With r2SCAN, we obtain for CaLa₂Ru₆P₆ in Immm, No. 71 a partial DOS of Ca 3d states at EF per eV and Ca atom of 0.31, a partial DOS of La 5d states at EF per eV and La atom of 0.69, a partial DOS of La 4f states at EF per eV and La atom of 0.12, a partial DOS of Ru 4d states at EF per eV and Ru atom of 0.38 and a partial DOS of P 3p states at EF per eV and P atom of 0.20.
With r2SCAN, we obtain for YNiCu₄ in P6̄m2, No. 187 a shear modulus of 54.5 GPa, an elastic modulus (E) of 144 GPa, a Poisson's ratio of 0.32, a density ρ of 7.83 g/cm3, a bulk modulus B of 132 GPa and a universal anisotropy index A^U of 0.06.
With GW (G0W0 from r2SCAN), we obtain for YBiV₂O₈ in I4̄m2, No. 119 a calculated minimum direct band gap of 4.92 eV, a quasiparticle weight at the valence band maximum of 0.76, a QP weight at the CBM of 0.74, a calculated Eg^SOC of 4.49 eV and a calculated spin-orbit-corrected direct band-gap energy of 4.64 eV. Experiment gives Bi0.5Y0.5VO4 (alloy, I41/amd) a band gap of 2.7 eV (diffuse reflectance onset).
With r2SCAN+rVV10, we obtain for La₂Te₃ in I4̄2d, No. 122 a formation energy per atom of -1.9 eV/atom. Measurements on La2Te3 (I-43d) find a formation enthalpy of -187.5 kcal/mol (298 K).
Calculations on Y₂TiFeSi₂ in P4̄m2, No. 115 with r2SCAN yield a NN Fe–Si separation of 2.58 Å, a NN Ti–Si separation of 2.58 Å and a NN Y–Si separation of 2.94 Å.
Calculations on SrPdO3 in P63mc with r2SCAN shifted to the HSE06 gap yield a refractive index for 589 nm light polarised normal to the c axis of 2.30 and a n (E ∥ c, λ = 589 nm) of 2.63.
With r2SCAN, we obtain for Na4Hf2Ge3O12 in R-3c a formation energy per atom of -2.5 eV/atom.
With r2SCAN, we obtain for YNbRh₂Bi₂ in Pmn2₁, No. 31 an energy offset between the first and second valence bands of 0.12 eV.